Task: estimate the r2SCAN+SOC result for a Bi2Sn3(0001) slab [P-3m1] (t_film = 7.0 Å) (remark: doubtful: it includes the strain energy of another functional's geometry).
Answer: surface energy σ 0.13 J/m²

Task: estimate the PBE+D3(BJ) result for a nanosheet of HfSe2TaTe2 [Pm] (1-layer slab).
Answer: energy of cleavage 0.56 J/m²

In the lab, Cd0.5Zn0.5S0.5Se0.5 (wurtzite, P63mc) shows a band gap of 2.43 eV (film, 300 K, optical transmission).
Task: estimate the LDA result for As substituting for S in CdZnSeS [Pmm2] (1 in 8).
Answer: computed largest spacing between adjacent energy levels near the Fermi level 0.519 eV and computed gap between the highest occupied and lowest unoccupied levels 0.000 eV

Q: What does r²SCAN give for N_O (site 1 of 3) in ordered Mg0.8Zn0.2O [Immm] (1 out of 25)?
A: The total spin moment per cell is 1 Bohr magnetons and the largest on-site spin moment is 0.463 Bohr magnetons.